{"compound": "CsCl-type RuSi(110)", "system": "6.2 Å slab", "method": "PBEsol", "theoretical electronic band gap [eV]": 0.0, "expt.": "bulk RuSi (P213): band gap 0.26 eV (electrical transport)"}
{"compound": "demicheleite-(I) (bismuth thioiodide)", "method": "HSE06@PBE", "theoretical minimum direct band gap [eV]": 2.468, "expt.": "smallest direct gap 1.63 eV (room-temperature photoluminescence peak)"}
{"compound": "C14 Al2Hf", "system": "point defect Al_Hf^0, supercell size: 36 atoms, chemical potential limit: Hf-rich", "method": "LDA", "remark": "doubtful: it includes the strain energy of another functional's geometry", "defect formation enthalpy ΔHf [eV]": 2.6}
{"compound": "BST 50/50", "space_group": "Pm, monoclinic", "system": "point defect Sr_Ti^0, supercell size: 30 atoms", "method": "HSE06", "theoretical maximum gap around the Fermi energy [eV]": 3.838, "theoretical HOMO-LUMO gap [eV]": 3.838, "expt.": "Ba0.5Sr0.5TiO3 (alloy, Pm-3m): optical gap 3.05 eV (film, spin-coated at 5500 rpm on Si, annealed at 850 C, Tauc plot from reflectance)"}